DFT results

At the PBEsol level, MgHg4Se3Te2 [R3m, No. 160] (remark: doubtful: two programs disagree under PBEsol; metallic, and in good metals electrons carry most of the heat; the lattice part leaves out scattering by electrons, so may be too high) shows a mean lattice thermal conductivity at 300 K of 0.993 W/(m K), a lattice thermal conductivity across the c axis at 300 K of 1.189 W/(m K) and a mean lattice thermal conductivity at 300 K with a single isotope of each element of 1.000 W/(m K).

According to PET-OMat-S (machine-learned potential), HgAs2O6 [P-31m, No. 162] has a mean lattice thermal conductivity at 300 K of 6.420 W/(m K), a lattice thermal conductivity across the c axis at 300 K of 8.216 W/(m K), a lattice thermal conductivity along the c axis at 300 K of 2.830 W/(m K) and a mean lattice thermal conductivity at 300 K with a single isotope of each element of 6.444 W/(m K).

Experiment gives unstrained ZrO2 (tetragonal, P42/nmc) a thermal conductivity of 2.5 W/(m K) (ceramic, 293 K, Y2O3-stabilised (Y-TZP)) and a thermal conductivity of 3 W/(m K) (ceramic, yttria-stabilised (Y-TZP)). At the PET-MAD-S 1.6 (machine-learned potential) level, t-zirconia ((100) plane strained biaxially by -1%) shows a mean lattice thermal conductivity at 300 K of 5.710 W/(m K), a lattice thermal conductivity across the c axis at 300 K of 6.285 W/(m K), a lattice thermal conductivity along the c axis at 300 K of 4.559 W/(m K) and a mean lattice thermal conductivity at 300 K with a single isotope of each element of 5.731 W/(m K).

At the PET-MAD-S 1.6 (machine-learned potential) level, InGaAl2N4 [P-42m, No. 111] shows a mean lattice thermal conductivity at 300 K of 93.83 W/(m K), a lattice thermal conductivity across the c axis at 300 K of 100.7 W/(m K), a lattice thermal conductivity along the c axis at 300 K of 80.05 W/(m K) and a mean lattice thermal conductivity at 300 K with a single isotope of each element of 95.89 W/(m K).

At the r2SCAN level, Cd2SeS [P-4m2, No. 115] (1/1 superlattice) (remark: doubtful) shows a mean lattice thermal conductivity at 300 K of 9.352 W/(m K) and a mean lattice thermal conductivity at 300 K with a single isotope of each element of 9.670 W/(m K).

At the PET-OMat-S (machine-learned potential) level, In2PAs [P3m1] shows a mean lattice thermal conductivity at 300 K of 30.15 W/(m K), a lattice thermal conductivity across the c axis at 300 K of 29.89 W/(m K), a lattice thermal conductivity along the c axis at 300 K of 30.67 W/(m K) and a mean lattice thermal conductivity at 300 K with a single isotope of each element of 30.21 W/(m K).

At the r2SCAN level, CdHgZnSe3 [Imm2, No. 44] (remark: doubtful: two programs disagree under PBEsol) shows a mean lattice thermal conductivity at 300 K of 1.250 W/(m K) and a mean lattice thermal conductivity at 300 K with a single isotope of each element of 1.261 W/(m K).

At the PET-OMAD-S (machine-learned potential) level, Mg4ZnO5 [Immm, No. 71] (pressurized to 2 GPa) shows a mean lattice thermal conductivity at 300 K of 17.36 W/(m K) and a mean lattice thermal conductivity at 300 K with a single isotope of each element of 18.13 W/(m K).

According to PET-OMAD-S (machine-learned potential), zinc-blende magnesium selenide ((001) plane strained biaxially by +1.2%) has a mean lattice thermal conductivity at 300 K of 12.65 W/(m K), a lattice thermal conductivity across the c axis at 300 K of 12.73 W/(m K), a lattice thermal conductivity along the c axis at 300 K of 12.47 W/(m K) and a mean lattice thermal conductivity at 300 K with a single isotope of each element of 13.30 W/(m K).

At the PET-OMAD-S (machine-learned potential) level, Cd2HgTe3 [Imm2, No. 44] shows a mean lattice thermal conductivity at 300 K of 1.530 W/(m K) and a mean lattice thermal conductivity at 300 K with a single isotope of each element of 1.537 W/(m K).

According to PBEsol, strontium peroxide [C2/c, No. 15] ((001) plane strained biaxially by -2.25%) (remark: doubtful: two programs disagree under PBEsol) has a mean lattice thermal conductivity at 300 K of 3.677 W/(m K) and a mean lattice thermal conductivity at 300 K with a single isotope of each element of 3.682 W/(m K).

Experiment gives unstrained CrSi2 (P6222) a thermal conductivity of 6.28 W/(m K), a thermal conductivity of 10.5 W/(m K) (single crystal, in the basal plane, 300 K, less the electrons' part) and a thermal conductivity of 14.5 W/(m K) (single crystal, along c, 300 K, less the electrons' part). At the PET-OMat-S (machine-learned potential) level, C40 chromium disilicide [P6_222, No. 180] ((0001) plane strained biaxially by -1%) shows a mean lattice thermal conductivity at 300 K of 21.98 W/(m K), a lattice thermal conductivity across the c axis at 300 K of 21.45 W/(m K), a lattice thermal conductivity along the c axis at 300 K of 23.03 W/(m K) and a mean lattice thermal conductivity at 300 K with a single isotope of each element of 22.92 W/(m K).

According to PBEsol, InAlN2 [R-3m, No. 166] (pressurized to 3 GPa) (remark: doubtful) has a mean lattice thermal conductivity at 300 K of 14.56 W/(m K), a lattice thermal conductivity along the c axis at 300 K of 14.65 W/(m K) and a mean lattice thermal conductivity at 300 K with a single isotope of each element of 14.58 W/(m K).

When GaSb (F-43m) is measured, the thermal conductivity is 40 W/(m K) (300 K). According to PBEsol, zinc-blende GaSb [F-43m] has a mean lattice thermal conductivity at 300 K of 31.86 W/(m K) and a mean lattice thermal conductivity at 300 K with a single isotope of each element of 32.72 W/(m K).

Experiment gives MgAl2O4 (Fd-3m) a thermal conductivity of 0.15 W/(cm K) (spinel, single crystal, 298 K). At the PET-OMat-S (machine-learned potential) level, magnesium aluminate spinel [Fd-3m, No. 227] shows a mean lattice thermal conductivity at 300 K of 29.11 W/(m K) and a mean lattice thermal conductivity at 300 K with a single isotope of each element of 29.49 W/(m K).

In the lab, Si (Ia-3) at ambient pressure shows a thermal conductivity of 20 W/(m K) (polycrystal, 300 K, measured total). According to PET-MAD-S 1.6 (machine-learned potential), silicon-III (pressurized to 3 GPa) (remark: metallic, and in good metals electrons carry most of the heat; the lattice part leaves out scattering by electrons, so may be too high) has a mean lattice thermal conductivity at 300 K of 32.59 W/(m K) and a mean lattice thermal conductivity at 300 K with a single isotope of each element of 33.55 W/(m K).

At the PET-OMat-S (machine-learned potential) level, KCsMg2P2 [P4mm, No. 99] shows a mean lattice thermal conductivity at 300 K of 2.359 W/(m K), a lattice thermal conductivity across the c axis at 300 K of 3.198 W/(m K), a lattice thermal conductivity along the c axis at 300 K of 0.680 W/(m K) and a mean lattice thermal conductivity at 300 K with a single isotope of each element of 2.379 W/(m K).

In experiments on unstrained CaF2 (Fm-3m), the thermal conductivity is 9.7 W/(m K) (Kodak Irtran 3). According to r2SCAN, calcium fluoride [Fm-3m, No. 225] (+3.38% shear deformation between [001] and [110]) (remark: doubtful) has a mean lattice thermal conductivity at 300 K of 10.22 W/(m K) and a mean lattice thermal conductivity at 300 K with a single isotope of each element of 10.28 W/(m K).

At the PBEsol level, ZnCd3S4 [P-43m, No. 215] shows a mean lattice thermal conductivity at 300 K of 11.27 W/(m K) and a mean lattice thermal conductivity at 300 K with a single isotope of each element of 11.91 W/(m K).

Experiment gives CaMg2Sb2 (P-3m1) a thermal conductivity of 4.55 W/(m K) (polycrystal, 295 K, laser flash). According to r2SCAN, CaMg2Sb2 [P-3m1, No. 164] has a mean lattice thermal conductivity at 300 K of 5.465 W/(m K), a lattice thermal conductivity across the c axis at 300 K of 5.671 W/(m K), a lattice thermal conductivity along the c axis at 300 K of 5.054 W/(m K) and a mean lattice thermal conductivity at 300 K with a single isotope of each element of 5.537 W/(m K).

According to PET-OMAD-S (machine-learned potential), Ga5As2Sb3 [R3m] has a mean lattice thermal conductivity at 300 K of 15.07 W/(m K), a lattice thermal conductivity across the c axis at 300 K of 16.27 W/(m K), a lattice thermal conductivity along the c axis at 300 K of 12.67 W/(m K) and a mean lattice thermal conductivity at 300 K with a single isotope of each element of 15.31 W/(m K).

According to PET-OMAD-S (machine-learned potential), Sc2InAlN4 [P3m1] (at 4 GPa) (remark: doubtful: the cell's symmetry or starting geometry may have kept it from a lower structure) has a mean lattice thermal conductivity at 300 K of 34.29 W/(m K), a lattice thermal conductivity across the c axis at 300 K of 41.92 W/(m K), a lattice thermal conductivity along the c axis at 300 K of 19.01 W/(m K) and a mean lattice thermal conductivity at 300 K with a single isotope of each element of 34.35 W/(m K).

At the PET-MAD-S 1.6 (machine-learned potential) level, InGaN2 [R-3m, No. 166] (pressurized to 6 GPa) shows a mean lattice thermal conductivity at 300 K of 8.870 W/(m K), a lattice thermal conductivity across the c axis at 300 K of 8.404 W/(m K), a lattice thermal conductivity along the c axis at 300 K of 9.800 W/(m K) and a mean lattice thermal conductivity at 300 K with a single isotope of each element of 8.893 W/(m K).

In experiments on Cu2ZnSnSe4 (I-42m), the thermal conductivity is 3.2 W/(m K) (stannite, 298 K). According to PET-OMAD-S (machine-learned potential), stannite CZTSe has a mean lattice thermal conductivity at 300 K of 6.950 W/(m K), a lattice thermal conductivity across the c axis at 300 K of 7.124 W/(m K), a lattice thermal conductivity along the c axis at 300 K of 6.604 W/(m K) and a mean lattice thermal conductivity at 300 K with a single isotope of each element of 7.048 W/(m K).

At the r2SCAN level, Zn2SeS [P-4m2, No. 115] (3/3 superlattice) (remark: doubtful) shows a mean lattice thermal conductivity at 300 K of 14.43 W/(m K).

According to PET-OMat-S (machine-learned potential), BeCd3Te4 [Amm2, No. 38] has a mean lattice thermal conductivity at 300 K of 2.739 W/(m K) and a mean lattice thermal conductivity at 300 K with a single isotope of each element of 2.782 W/(m K).

At the PET-OMat-S (machine-learned potential) level, Al2Se2Te [I4_1md, No. 109] (pressurized to 4 GPa) shows a mean lattice thermal conductivity at 300 K of 2.640 W/(m K), a lattice thermal conductivity across the c axis at 300 K of 2.691 W/(m K), a lattice thermal conductivity along the c axis at 300 K of 2.538 W/(m K) and a mean lattice thermal conductivity at 300 K with a single isotope of each element of 2.689 W/(m K).

At the r2SCAN level, RbKZnO2 [I4mm] shows a mean lattice thermal conductivity at 300 K of 1.851 W/(m K), a lattice thermal conductivity across the c axis at 300 K of 1.720 W/(m K), a lattice thermal conductivity along the c axis at 300 K of 2.114 W/(m K) and a mean lattice thermal conductivity at 300 K with a single isotope of each element of 1.858 W/(m K).

At the PET-OMat-S (machine-learned potential) level, ScGaAlN3 [P3m1, No. 156] (under uniaxial strain of -0.5% in the [1-100] direction) shows a mean lattice thermal conductivity at 300 K of 7.035 W/(m K), a lattice thermal conductivity across the c axis at 300 K of 7.788 W/(m K), a lattice thermal conductivity along the c axis at 300 K of 5.530 W/(m K) and a mean lattice thermal conductivity at 300 K with a single isotope of each element of 7.051 W/(m K).

According to PET-OMAD-S (machine-learned potential), Cu2InBS4 [I-4, No. 82] has a mean lattice thermal conductivity at 300 K of 3.741 W/(m K), a lattice thermal conductivity across the c axis at 300 K of 3.744 W/(m K), a lattice thermal conductivity along the c axis at 300 K of 3.736 W/(m K) and a mean lattice thermal conductivity at 300 K with a single isotope of each element of 3.771 W/(m K).

At the PET-OMat-S (machine-learned potential) level, CdZn5Te6 [P-4m2, No. 115] shows a mean lattice thermal conductivity at 300 K of 6.963 W/(m K), a lattice thermal conductivity across the c axis at 300 K of 7.832 W/(m K), a lattice thermal conductivity along the c axis at 300 K of 5.225 W/(m K) and a mean lattice thermal conductivity at 300 K with a single isotope of each element of 7.131 W/(m K).

According to r2SCAN, NaLuS2 [R-3m] has a mean lattice thermal conductivity at 300 K of 4.604 W/(m K), a lattice thermal conductivity across the c axis at 300 K of 5.697 W/(m K), a lattice thermal conductivity along the c axis at 300 K of 2.420 W/(m K) and a mean lattice thermal conductivity at 300 K with a single isotope of each element of 4.620 W/(m K).